Computed values

[SevenNet-0 (machine-learned potential)] ordered Ba0.5Sr0.5Ge2Sb2 (P2/m): incompressibility = 27 GPa
[r²SCAN] ordered Rb0.5Na2.5As (Immm): volume per atom = 31.8 Å3/atom
[LAK] PtTiAl3 (P3m1): density of states N(E) averaged over approximately E_F ± 0.4 eV = 0.587 states/eV per atom
[r²SCAN] Sr2CaPbSe4 (P2/m): a = 7.547 Å, b-axis length = 4.365 Å, unit-cell parameter c = 7.585 Å
[LDA] (110)-oriented AgIn4 surface (I4/mmm), thickness t = 9.3 Å (remark: doubtful): density of states N(E) averaged over approximately E_F ± 0.2 eV = 0.485 states/eV per atom
[PBEsol] In3GaAlSb5 (Imm2), (100) surface, 4.5 Å film: E_vac − E_CBM = 3.94 eV
[SOGGA] (110)-oriented VRu2Zn surface (Fm-3m), thickness t = 8.4 Å: density of states N(E) averaged over approximately E_F ± 0.2 eV = 0.835 states/eV per atom
[HSE12] (100)-oriented Mg3Pb4Se7 surface (C2/m), thickness t = 8.3 Å: ionization potential (IP) = 5.52 eV
[HSE06] (100)-oriented ordered Cd0.5Zn0.5S0.5Se0.5 surface (Pmn2_1), thickness t = 6.1 Å: calculated band-gap energy = 3.03 eV [experiment: Cd0.5Zn0.5S0.5Se0.5 (wurtzite, P63mc): band gap = 2.45 eV (film, 300 K, optical transmission)]
[PBEsol+SOC] ZrSiO4 (I41/amd), Ir substituting for Zr, 1 in 6 (remark: doubtful: the moment doesn't fit the electron count, so bands are partly filled on this k-mesh): total magnetic moment per cell = 0.867 Bohr magnetons, largest single-site spin moment (m_max) = 0.556 Bohr magnetons, maximum absolute local orbital moment = 0.338 Bohr magnetons
[r²SCAN] La2CuZn4Al3 (P-4m2), neutral Cu-on-Al antisite (5-fold site), 30-atom cell: density of states N(E) averaged over approximately E_F ± 0.4 eV = 0.493 states/eV per atom
[HSE12s] Cu2CdGeTe4 (I-42m), magnesium substitutional on cadmium, 1 out of 4 (remark: doubtful): calculated largest gap near E_F = 0.745 eV
[r²SCAN] VGa3 (I4/mmm), mercury substitutional on gallium (site 2 of 2), 1 out of 27: a = 3.709 Å, unit-cell parameter c = 8.483 Å, avg. dopant–NN distance (12 neighbors) = 2.796 Å, atomic volume change ΔΩ/Ω_0 = 1.417 %
[optB86b-vdW] Ag2GaGeTe4 (I-4), neutral gallium-site vacancy, 32-atom supercell, referenced to the pure elements (remark: doubtful: it includes the strain energy of another functional's geometry): defect formation energy = 0.31 eV
[LDA] Hf3Ti2C2N3 (Imm2), (010) surface, 8.9 Å film: calculated band-gap energy = 0.00 eV
[PBEsol] Zr4NiGe (I422): density of states N(E) averaged over approximately E_F ± 0.4 eV = 1.093 states/eV per atom
[HSE06] CaRuO3 (P6_322), yttrium substitutional on calcium, 1 out of 6 (remark: doubtful: the cells may differ in a second way, such as a distortion that only some of them made, so their differences needn't come from the stated change): substitution energy E_sub = -3.12 eV
[r²SCAN] (010)-oriented Ag5In2Sn2 surface (P-1), thickness t = 20.3 Å: density of states N(E) averaged over approximately E_F ± 0.2 eV = 0.326 states/eV per atom
[PET-OMat-S+D3(BJ) (machine-learned potential)] (100)-oriented BaAg2SnS2Se2 surface (C2), thickness t = 8.2 Å: specific surface energy = 0.41 J/m2
[rMS-RPBEl] Ti3Fe2Ga (P4/mmm), (110) surface, 6.2 Å film (remark: doubtful: it includes the strain energy of another functional's geometry): specific surface energy = 2.17 J/m2
[TM] (101)-oriented Ir3Ge surface (I4/mcm), thickness t = 6.6 Å: density of states N(E) averaged over approximately E_F ± 0.2 eV = 0.896 states/eV per atom
[PBEsol] Ba2GaSnAs (P21/m): incompressibility = 29 GPa
[r²SCAN] Ti2CGe (R-3m), neutral native carbon interstitial, 28 atoms/cell: maximum host-atom displacement = 0.187 Å
[r²SCAN] (11-20)-oriented RaGaAs surface (P3m1), thickness t = 13.1 Å: ionization potential (IP) = 2.94 eV